First-principles data

| formula | space group | system | method | remark | result | lab value |
|---|---|---|---|---|---|---|
| Zr3S5Se | P3m1 | - | PBE+D3(BJ) | - | reciprocal of the direction-averaged inverse hole effective mass 0.304 m0; G_Hill 27.65 GPa; Young's modulus E in the Hill approximation 67.17 GPa; C11 133.4 GPa; C12 26.40 GPa | - |
| Bi2PbHg | P4/mmm | - | PET-OMat-S (machine-learned potential) | without LO-TO splitting | highest-frequency Γ mode without LO–TO splitting 62 1/cm | - |
| Ge3Si3N8 | R3 | - | MACE-MPA-0+D3(BJ) (machine-learned potential) | - | G_Hill 119.0 GPa; Young's modulus E in the Hill approximation 303.2 GPa; C11 410.1 GPa; C12 145.1 GPa; C13 116.0 GPa; C33 444.1 GPa | - |
| Ga5InAs6 | P3m1 | - | GFN1-xTB (tight binding) | - | C44 20.86 GPa | - |
| AlGaIn4N6 | P3m1 | +2% [11-20] uniaxial strain | DFT-LDA | - | reciprocal of the direction-averaged inverse hole effective mass 0.155 m0; E_strained − E_unstrained 2.944 meV per atom; tension-positive uniaxial stress 3.552 GPa | - |
| Co12W2TaTi | Amm2 | - | PET-OMat-S (machine-learned potential) | - | heat of formation -0.17 eV atom⁻¹ | - |
| AlCo3Nd2Gd | Cmcm | - | PBE+U | - | a-axis length 4.162 Å; lattice constant b 10.37 Å; cell parameter along the c axis 13.15 Å | - |
| ReMoS4 | C2/m | uniaxial [001] strain of +2%, laterally clamped | r2SCAN+D3(BJ) | - | density of electronic states g(E) within roughly 0.4 eV on either side of the Fermi level 0.408 states/eV per atom; E_strained − E_unstrained 3.444 meV per atom; tension-positive uniaxial stress 2.957 GPa | - |
| SnSi7C5Ge3 | Pm | biaxial ε_∥ = +1.5%, (010) plane | GFN1-xTB (tight binding) | - | density of electronic states g(E) within roughly 0.4 eV on either side of the Fermi level 0.227 states/eV per atom | - |
| SiC (silicon carbide) | P3m1 | - | DFT (PBE) | doubtful: it includes the strain energy of another functional's geometry | relative energy E_rel (reference: P63mc structure) 0.97 meV per atom | - |
| Bi3Te2Se | P3m1 | - | HSE06@PBE | doubtful: the gap is so narrow that the bands may be crossed or inverted | theoretical energy band gap 0.05 eV | - |
| SnTl4S4 | P-43m | - | DFT-LDA | - | theoretical lowest direct band-gap energy E_dir 1.005 eV | SnTl4S4 (P21/c): band gap = 2.0 eV |
| cubic cesium lead fluoride | - | biaxial ε_∥ = +1.5%, (001) plane | HSE06@PBE | - | theoretical lowest direct band-gap energy E_dir 3.750 eV | - |
| Sn2LaKO6 | I-42m | ε_biax = -2.25% in the (001) plane, all other strains zero | PBEsol+D3 | - | reciprocal of the direction-averaged inverse hole effective mass 1.320 m0; E_strained − E_unstrained 14.92 meV per atom; ⟨σ_∥⟩ (tension positive) -8.394 GPa | - |
| BiBaO2Cl | Cmcm | biaxial ε_∥ = +1%, (001) plane | DFT-LDA | - | theoretical energy band gap 3.27 eV | unstrained BiBaO2Cl (Cmcm): band gap = 3.71 eV (powder, UV-vis diffuse reflectance) |
| Mo4Ru | I4/mmm | - | DFT-LDA | doubtful: it includes the strain energy of another functional's geometry | heat of formation 0.25 eV atom⁻¹ | - |
| Cd5LiO3F5 | R3m | biaxial ε_∥ = -0.5%, (0001) plane | DFT (PBEsol) | - | volume 14.8 Å³ per atom | - |
| Ga3Al3N4P2 | Amm2 | - | PBE+D3(BJ) | - | volume 14.0 Å³ per atom | - |
| Nb5TaN6 | P-6m2 | - | SevenNet-0 (machine-learned potential) | - | volume 10.9 Å³ per atom | - |
| AgCo3W2 | R-3m | - | EAM (force field) | - | bulk modulus 223 GPa | - |
| FeRe2B2 | P4/mbm | - | DFT-LDA | doubtful: it includes the strain energy of another functional's geometry | heat of formation -0.30 eV atom⁻¹ | - |
| Ti4HfN5 | Immm | - | DFT (PBEsol) | - | volume 9.8 Å³ per atom | - |
| GeSi5N8 | Pm | ε_biax = +2% in the (001) plane, all other strains zero | DFT (PBEsol) | - | average nearest-neighbor distance ⟨d_NN⟩ 1.760 Å; smallest first-neighbour distance of germanium 1.821 Å; longest Ge bond length in the first coordination shell 1.857 Å | - |
| CoMn2O3 | Immm | biaxial ε_∥ = -1.6%, (001) plane | rigid-ion Morse (force field) | - | E_strained − E_unstrained 4.713 meV per atom; ⟨σ_∥⟩ (tension positive) -4.598 GPa | - |